First-principles data

We ran GGA-PBEsol on V (space group Im-3m) and found that its bulk modulus is 198 GPa. In the lab, it shows a bulk modulus of 156 GPa (polycrystal, 298 K).

When cubic ordered Ta₀.₇₅Nb₀.₂₅ (space group Fm3̄m, no. 225) is calculated with PET-OMAD-S (machine-learned potential), the bulk modulus is 169 GPa.

We ran GGA-PBEsol on tetragonal CaWO₄ (space group I4₁/amd, no. 141) and found that its bulk modulus is 79 GPa. In the lab, CaWO4 (scheelite, I41/a) shows a bulk modulus of 74 GPa (powder, ADXRD in diamond-anvil cell).

We ran GGA-PBEsol on rhombohedral ordered Mg₀.₅Zn₀.₅O (space group R3m, no. 160) (+0.75% (0001) biaxial strain) and found that its bulk modulus is 127 GPa.

When cubic ordered Rb₀.₂₅Na₀.₇₅Br (space group Pm3̄m, no. 221) is calculated with GGA-PBEsol, the bulk modulus is 19 GPa.

We ran GGA-PBEsol on trigonal Hf₂VN₃ (space group P3̄m1, no. 164) (remark: doubtful) and found that its bulk modulus is 292 GPa.

When cubic Li₂AlZn (space group F4̄3m, no. 216) ((1,1) superlattice) is calculated with GGA-PBE, the bulk modulus is 48 GPa.

We ran AM05 on cubic ScSe (space group Fm3̄m, no. 225) (with the lattice vectors of ScS) and found that its bulk modulus is 159 GPa.